Simulation summary

1. cubic Ca2CoWO6 in Fm-3m, cubic: r2SCAN volume 12 Å³/atom; vs lab value: Ca2CoWO6 (P21/c): volume 11.67 Å³/atom (diffraction)
2. Nb3Sb2 in R-3m, at 2 GPa: r2SCAN+D3(BJ)-ATM volume 21 Å³/atom
3. monoclinic Mn2Pt2Ni5 in C2/m, monoclinic: MACE-MPA-0 (machine-learned potential) volume 13 Å³/atom
4. tetragonal WCuNi6 in P4/mmm, tetragonal: r2SCAN volume 11 Å³/atom
5. monoclinic CoNiSi2 in P2_1, monoclinic, +3.6% (010) biaxial strain: PET-OMat-S (machine-learned potential) volume 12 Å³/atom
6. monoclinic La4IrRh3Au2 in Cm, monoclinic, +2.25% [100] uniaxial strain: PBEsol volume 22 Å³/atom
7. orthorhombic NbCr5 in Cmmm, orthorhombic: mBEEF volume 12 Å³/atom
8. Ti2Si5C7 in R3m, -1.5% biaxial strain in the (0001) plane: MACE-MPA-0 (machine-learned potential) volume 11 Å³/atom
9. HfZn3AlGa2 in P1: PET-MAD-S 1.6 (machine-learned potential) volume 18 Å³/atom
10. tetragonal MgZrNi2 in P4_2/mmc, tetragonal: EAM (force field) volume 16 Å³/atom
11. hexagonal NaPbSb in P6_3mc, hexagonal: PET-OMAD-S (machine-learned potential) volume 31 Å³/atom
12. orthorhombic Sr4AuZn3 in Pmm2, orthorhombic: vdW-DF-C09 volume 29 Å³/atom